DFT results

Formula; Space group; measured; Method; Remark; Result
HfFeZn2; R-3m; -; r²SCAN; the magnetic order is undecided; "largest atomic moment 2.69 μB; magnetisation 0.07 T; size of the spin polarisation at Fermi level 3 %"
Co4Ni; P63/mmc; Ni0.2Co0.8 (alloy, hcp, P63/mmc): saturation magnetisation 1.635 T; r²SCAN; -; "largest atomic moment 1.95 μB; magnetisation 1.73 T; size of the spin polarisation at Fermi level 67 %; lead of parallel spins over the best other order 66 meV per magnetic atom"
VMo2MnB8; R3m; -; r²SCAN; -; "largest atomic moment 2.48 μB; magnetisation 0.23 T; size of the spin polarisation at Fermi level 13 %; lead of parallel spins over the best other order 11 meV per magnetic atom"
Hf3VPd4Sn4; P-43m; -; r²SCAN; -; "largest atomic moment 1.92 μB; magnetisation 0.05 T; size of the spin polarisation at Fermi level 66 %; lead of parallel spins over the best other order 8 meV per magnetic atom"
CoAgAs; P-62m; -; r²SCAN+rVV10; -; "largest atomic moment 1.34 μB; magnetisation 0.00 T; size of the spin polarisation at Fermi level 0.00 %; lead of parallel spins over the best other order -35 meV per magnetic atom"
MnFe2P3; Pnma; -; r²SCAN; -; "largest atomic moment 2.20 μB; magnetisation 0.00 T; size of the spin polarisation at Fermi level 0.00 %; lead of parallel spins over the best other order -37 meV per magnetic atom"
BaCa2MnPHF4; R3m; -; r²SCAN; -; "largest atomic moment 3.84 μB; magnetisation 0.00 T; lead of parallel spins over the best other order -163.5 meV per magnetic atom"
Fe2Al2Si3; Fmm2; -; r²SCAN; the magnetic order is undecided; "largest atomic moment 0.94 μB; magnetisation 0.00 T; size of the spin polarisation at Fermi level 0.00 %; lead of parallel spins over the best other order -211 meV per magnetic atom"
FeGe2 (iron digermanide); Pmmm; FeGe2 (I4/mcm): ordered moment 1.2 μB (for Fe); r²SCAN; -; "largest atomic moment 1.95 μB; magnetisation 0.45 T; size of the spin polarisation at Fermi level 14 %; lead of parallel spins over the best other order 10.1 meV per magnetic atom"
FeCoB; P4/mbm; -; revTPSS; -; "largest atomic moment 1.99 μB; magnetisation 1.41 T; size of the spin polarisation at Fermi level 44 %; lead of parallel spins over the best other order 43 meV per magnetic atom"
LaBiFe2O6; Pmc21; -; r²SCAN; -; "largest atomic moment 3.80 μB; magnetisation 0.00 T; lead of parallel spins over the best other order -284 meV per magnetic atom"
Bi2MnSnS6; C2/m; -; r²SCAN+rVV10; -; "largest atomic moment 4.22 μB; magnetisation 0.00 T; lead of parallel spins over the best other order -15 meV per magnetic atom"